barite-type CsClO$_4$ by r²SCAN -> high-frequency relative permittivity 2.18, ionic dielectric constant 3.12, RI 1.48, birefringence Δn 0.005, sub-bandgap reflectance 0.037, α$_e$ 7.84 Å³ per formula unit; vs lab value: refractive index = 1.479 (at 589 nm)
TlBi$_2$Cl$_7$ (#2) by r2SCAN and r2SCAN+rVV10 -> high-frequency relative permittivity 4.25, ionic dielectric constant 17.5, RI 2.06, birefringence Δn 0.089, sub-bandgap reflectance 0.120, α$_e$ 35.4 Å³ per formula unit
LiN$_3$·H$_2$O (#193) by HSE06 -> high-frequency relative permittivity 2.52, RI 1.59, birefringence Δn 0.249, sub-bandgap reflectance 0.052, α$_e$ 5.36 Å³ per formula unit
SnF3 (Fm-3m) by HSE06 -> high-frequency relative permittivity 2.30, RI 1.52, birefringence Δn 0.000, sub-bandgap reflectance 0.042, α$_e$ 5.94 Å³ per formula unit
SrCaCuF$_6$ (#163) by r2SCAN and HSE06 -> high-frequency relative permittivity 2.06, ionic dielectric constant 5.93, RI 1.44, birefringence Δn 0.025, sub-bandgap reflectance 0.032, α$_e$ 8.67 Å³ per formula unit
CaYb2O4 (Pnma) by HSE06 -> high-frequency relative permittivity 3.80, RI 1.95, birefringence Δn 0.050, sub-bandgap reflectance 0.103, α$_e$ 10.7 Å³ per formula unit
GdScO$_3$ (#194) by HSE06 -> high-frequency relative permittivity 3.82, RI 1.95, birefringence Δn 0.009, sub-bandgap reflectance 0.104, α$_e$ 8.03 Å³ per formula unit; vs lab value: GdScO3 (Pnma): refractive index = 2.17 (film, ellipsometry at 400 nm)
Na2BaFeV2O8 (C2/m) by HSE06 -> high-frequency relative permittivity 3.61, RI 1.90, birefringence Δn 0.075, sub-bandgap reflectance 0.096, α$_e$ 21.3 Å³ per formula unit